First-principles data

formula & symmetry & system & experiment & method & remark & result \\
\hline
ZnIn2S4 & R3m & sheet, 2 layers & ZnIn2S4 (P63mc): band gap 2.98 eV (nanostructure, 4 layers, micro-absorption edge) & HSE06+D3(BJ) & doubtful: the k-points may have missed a band edge, or a crossing of bands & calculated bandgap energy 0.20 eV \\
Ga2O3 & Pbcn & (100) surface, 14.7 Å film & - & r²SCAN+D3(BJ) & doubtful: the cell isn't fully relaxed & E_vac − E_VBM 6.82 eV \\
Co3NiP4 & Pm & neutral Ni vacancy, 32-atom supercell & - & r2SCAN & - & N(E) within ~0.4 eV of E_F 0.479 states/eV per atom \\
Ni6CuAgSnPb11 & Pm & - & - & HSE06 & - & formation enthalpy 0.07 eV atom⁻¹ \\
ZrPd5As & P4/mmm & neutral Zr vacancy, 28-atom supercell & - & PBEsol & - & N(E) within ~0.4 eV of E_F 0.294 states/eV per atom \\
RbLiSnCl6 & P312 & (11-20) surface plane, slab thickness = 13.0 Å & - & HSE06 & - & surface energy per unit area 0.21 J/m^2 \\
Ni6SiGe & Fm-3m & - & - & MACE-MPA-0 (machine-learned potential) & - & isotropic shear modulus μ (Hill approximation) 89.14 GPa; E_VRH 232.6 GPa; highest Γ-point phonon frequency of the simulation cell 303.7 cm-1; E_mix (ref. Ni3Si and Ni3Ge, both Pm-3m) 5.883 meV/atom; Voigt-Reuss-Hill Poisson ratio ν_VRH 0.304; longitudinal wave speed c_L in a polycrystal 6.122 km s⁻¹ \\
Hf2TaIr & P4/mmm & - & - & SevenNet-l3i5 (machine-learned potential) & doubtful: it relaxed to a cell whose proportions differ from the given one's by over 8% & isotropic shear modulus μ (Hill approximation) 24.79 GPa; E_VRH 71.01 GPa; c11 197.7 GPa; c12 173.4 GPa; c13 165.5 GPa; c33 177.9 GPa \\